{"compound": "orthorhombic TiNbSi₄C₆", "space_group": "Pmm2", "method": "PBEsol", "volume [Å³/atom]": 11.3}
{"compound": "monoclinic La₅Si₂O₁₂", "space_group": "C2/m", "method": "HSEsol", "volume [Å³/atom]": 14.0}
{"compound": "rhombohedral Sr₄Te₃ (strontium telluride)", "space_group": "R-3m", "system": "1.5 GPa", "method": "r2SCAN-L", "volume [Å³/atom]": 39.0}
{"compound": "Nb6VZn", "space_group": "I4/mmm", "method": "r2SCAN", "volume [Å³/atom]": 17.0}
{"compound": "monoclinic In₂ZrF₆ (indium zirconium fluoride)", "space_group": "C2/m", "system": "uniaxially strained by -1% along [100]", "method": "r2SCAN", "remark": "doubtful: the cell may not be fully relaxed", "volume [Å³/atom]": 19.3}
{"compound": "rhombohedral YNbP₂ (yttrium niobium phosphide)", "space_group": "R-3m", "method": "rMS-RPBEl", "volume [Å³/atom]": 19.0}
{"compound": "tetragonal Co₂AgSi₂ (cobalt silver silicide)", "space_group": "P4/mbm", "method": "r2SCAN", "volume [Å³/atom]": 11.9}
{"compound": "rutile-type ZrO₂", "space_group": "P4₂/mnm", "system": "+2% biaxial strain parallel to (001)", "method": "r2SCAN", "volume [Å³/atom]": 13.2, "measured": "unstrained ZrO2 (P21/c): volume = 11.72 Å³/atom (diffraction)"}
{"compound": "hexagonal diamond Sn", "system": "-1.5% biaxial strain parallel to (0001)", "method": "r2SCAN", "volume [Å³/atom]": 34.6, "measured": "unstrained Sn (I41/amd): volume = 27.06 Å³/atom (298 K, diffraction)"}
{"compound": "Ba2CuO3", "space_group": "Immm", "method": "PBEsol", "volume [Å³/atom]": 16.5}
{"compound": "tetragonal ordered Mg₀.₅Hg₀.₅Se", "space_group": "I-42d", "system": "uniaxially strained by -1% along [001]", "method": "PET-OMat-S (machine-learned potential)", "volume [Å³/atom]": 28.7}
{"compound": "monoclinic Mg₄PdAu₃Al₂ intermetallic", "space_group": "C2", "method": "MACE-MPA-0 (machine-learned potential)", "volume [Å³/atom]": 18.8}
{"compound": "rhombohedral ordered Sn₀.₂₅Si₀.₇₅", "space_group": "R3m", "method": "LDA", "volume [Å³/atom]": 23.1}
{"compound": "cubic Cu₃N (copper nitride)", "space_group": "Pm-3m", "method": "rev-vdW-DF2", "volume [Å³/atom]": 14.2, "measured": "volume = 13.87 Å³/atom (diffraction)"}
{"compound": "ScMnFe4", "space_group": "F-43m", "method": "MACE-MPA-0 (machine-learned potential)", "volume [Å³/atom]": 13.5}
{"compound": "HfVSi2O7", "space_group": "C2", "method": "CHGNet 0.3.0 (machine-learned potential)", "volume [Å³/atom]": 12.0}